At the PBEsol level, orthorhombic NbZrSi₂ (#47) (at 7.5 GPa) shows a longest distance from Zr to its first shell of neighbours of 2.952 Å and a change in volume of -4.727 %.
According to PBEsol, rhombohedral Ga₂YLaO₆ (#155) (uniaxial strain ε = +2% along [0001]) has a lattice constant a of 5.454 Å, a lattice constant c of 13.35 Å, a density of 6.708 g/cm³, a mean distance to the nearest neighbour of 2.038 Å, a shortest distance from La to its first shell of neighbours of 2.352 Å and a longest distance from La to its first shell of neighbours of 2.352 Å.
As measured, unstrained WSe2 (P63/mmc) has a highest zone-centre phonon of 310 cm⁻¹ (resonant Raman scattering). According to GFN1-xTB (tight binding), 2H-WSe₂ (#194) ((0001) plane strained biaxially by +1.2%) (remark: without LO-TO splitting) has a top optical phonon of 306 cm⁻¹.
At the PBE level, tetragonal Co₃Ho₂Si₁₀ (#127) shows a lattice constant a of 8.320 Å and a lattice constant c of 6.439 Å.
At the PBEsol level, CuPt-ordered Ga2PAs (R3m) shows a lattice constant a of 3.922 Å, a lattice constant c of 19.23 Å, a density of 4.771 g/cm³ and a mean distance to the nearest neighbour of 2.379 Å.
At the PBE level, orthorhombic Cd₃CTe (#47) (at 2 GPa) (remark: doubtful) shows a lattice constant b of 4.340 Å, a shortest distance from C to its first shell of neighbours of 2.170 Å and a longest distance from C to its first shell of neighbours of 2.170 Å.
According to MACE-MPA-0 (machine-learned potential), tetragonal CrLaKO₄ (#107) has a lowest optical phonon at the zone centre (negative if imaginary) of 45.74 cm⁻¹.
In experiments on TaKO3 (Pm-3m), the highest zone-centre phonon is 546 cm⁻¹ (single crystal, 300 K, hyper-Raman scattering). According to r²SCAN, perovskite TaKO₃ (remark: without LO-TO splitting) has a top optical phonon of 520 cm⁻¹.
Experimentally, WS2 (P63/mmc) has a smallest direct gap of 1.97 eV (roughly, as the A exciton's energy, at an unstated temperature, by spectroscopic ellipsometry, on exfoliated multilayer flakes). According to PBE+D3(BJ), hexagonal WS₂ (#194) ((0001) biaxial strain, ε_∥ = +2%, ε_⊥ = 0) has a computed smallest direct gap of 1.587 eV.
According to PET-OMat-S (machine-learned potential), La2Au2GeIn (P3m1) (+3% uniaxial strain along [1-100], other dimensions held) has an energy relative to the unstrained cell of 7.225 meV/atom and a uniaxial stress, positive in tension of 2.980 GPa.
According to PBE, ScAl3O6 (R32) (R32 order with 38% unlike pairs) has a computed band gap of 5.05 eV.
At the SevenNet-l3i5 (machine-learned potential) level, rhombohedral In₅PAs₃Sb (#160) shows an energy of formation of -0.19 eV per atom.
According to PBEsol, cubic SnF₂ (#225) (keeping the PbF₂ lattice) (remark: without LO-TO splitting) has a top optical phonon of 218 cm⁻¹.
According to PBEsol, monoclinic Ag₆S₂HCl (#5) has a mean electron mass of 0.31 electron masses.
At the PBEsol level, VPtTe4 (P2/m) (at 6 GPa) shows a longest distance from Pt to its first shell of neighbours of 2.698 Å and a change in volume of -8.433 %.
At the PBE+U level, tetragonal Al₄FeMnO₈ (#119) shows a volume of 10.1 Å³ per atom.
At the r²SCAN level, α-FeSi₂ shows a density of states within about 0.2 eV of the Fermi level of 0.356 states/eV per atom and a mean Fermi velocity of 2.468 10⁵ m/s.
According to PET-OMat-S (machine-learned potential), a sheet of CaH2O2 has a lowest optical phonon at the zone centre (negative if imaginary) of 236.3 cm⁻¹.
In experiments on ZnEuGe (hexagonal ZrBeSi-type, P63/mmc), the saturation moment per atom is 2.333 μB (single crystal, in a saturating field, 1.8 K, SQUID magnetometry). According to LDA (VWN), orthorhombic ZnEuGe (#71) has a net moment of 2.32 μB per atom.
At the CHGNet 0.3.0 (machine-learned potential) level, SnHfO4 (Cmmm) shows a bulk modulus of 172 GPa.
According to PET-OMat-S (machine-learned potential), tetragonal ordered In₀.₅Al₀.₅P (#115) has a bulk modulus of 71 GPa.
At the PBEsol level, orthorhombic NbTi₃N₄ (#65) (keeping the Zr₃NbN₄ lattice) shows a computed band gap of 0.00 eV.
At the r²SCAN level, monoclinic Al₄AsN₃ (#8) shows a lattice constant a of 12.17 Å, a lattice constant b of 3.327 Å, a lattice constant c of 5.755 Å, a density of 3.592 g/cm³, a mean distance to the nearest neighbour of 1.969 Å and a β of the conventional cell of 116.8 °.
At the PET-OMAD-S (machine-learned potential) level, cubic TiBaO₃ (#221) (-3.6% strain along the [111] axis, no transverse cell relaxation) shows an energy relative to the unstrained cell of 18.16 meV/atom and a uniaxial stress, positive in tension of -13.30 GPa.